DFT results

monoclinic Zr2FeSi2 (C2/m) by r²SCAN -> a 9.867 Å, cell parameter along the b axis 3.902 Å, lattice parameter c 9.465 Å, D_calc 6.115 g/cm3, average nearest-neighbor distance ⟨d_NN⟩ 2.460 Å, angle β between the conventional lattice vectors a and c 118.6 deg
monoclinic CdNb2O6 (C2/m), ε_biax = -2.4% in the (001) plane by r²SCAN -> a 9.755 Å, cell parameter along the b axis 3.696 Å, lattice parameter c 7.163 Å, D_calc 5.553 g/cm3, average nearest-neighbor distance ⟨d_NN⟩ 1.899 Å, min. Cd–1NN distance 2.265 Å; vs experiment: unstrained CdNb2O6 (Pbcn): density 5.93 g/cm³ (single crystal, 290 K)
Ag3Ru4 (R-3m), +2% biaxial strain in the (0001) plane by r²SCAN -> a 2.800 Å, lattice parameter c 48.19 Å, D_calc 11.08 g/cm3, average nearest-neighbor distance ⟨d_NN⟩ 2.650 Å, min. Ru–1NN distance 2.538 Å, longest Ru bond length in the first coordination shell 2.916 Å
orthorhombic Hf2Ti2PdCu (Cmmm), ε_biax = -3.6% in the (001) plane by r²SCAN -> a 4.185 Å, cell parameter along the b axis 10.75 Å, lattice parameter c 4.481 Å, D_calc 10.26 g/cm3, average nearest-neighbor distance ⟨d_NN⟩ 2.709 Å, min. Cu–1NN distance 2.692 Å
monoclinic Sr2CaTi3O9 (Pm) by r²SCAN -> a 5.505 Å, cell parameter along the b axis 23.21 Å, lattice parameter c 5.509 Å, D_calc 4.747 g/cm3, average nearest-neighbor distance ⟨d_NN⟩ 2.022 Å, angle β between the conventional lattice vectors a and c 90.12 deg
tetragonal Sc2BC2 (I4/mmm), ε_biax = +0.75% in the (001) plane by GGA-PBEsol -> a 3.326 Å, lattice parameter c 10.60 Å, D_calc 3.534 g/cm3, average nearest-neighbor distance ⟨d_NN⟩ 1.773 Å, min. C–1NN distance 1.483 Å, longest C bond length in the first coordination shell 1.483 Å; vs experiment: unstrained Sc2BC2 (I4/mmm): a = 3.326, c = 10.674 Å (diffraction)
monoclinic Ag4SnSiS2Te4 (Cm) by HSE -> a 7.465 Å, cell parameter along the b axis 13.38 Å, lattice parameter c 6.899 Å, D_calc 5.559 g/cm3, average nearest-neighbor distance ⟨d_NN⟩ 2.495 Å, angle β between the conventional lattice vectors a and c 91.75 deg
AgF2H (R-3m), +2% biaxial strain in the (0001) plane by GGA-PBEsol -> a 3.766 Å, lattice parameter c 13.66 Å, D_calc 4.360 g/cm3, average nearest-neighbor distance ⟨d_NN⟩ 1.472 Å, min. Ag–1NN distance 2.451 Å, longest Ag bond length in the first coordination shell 2.451 Å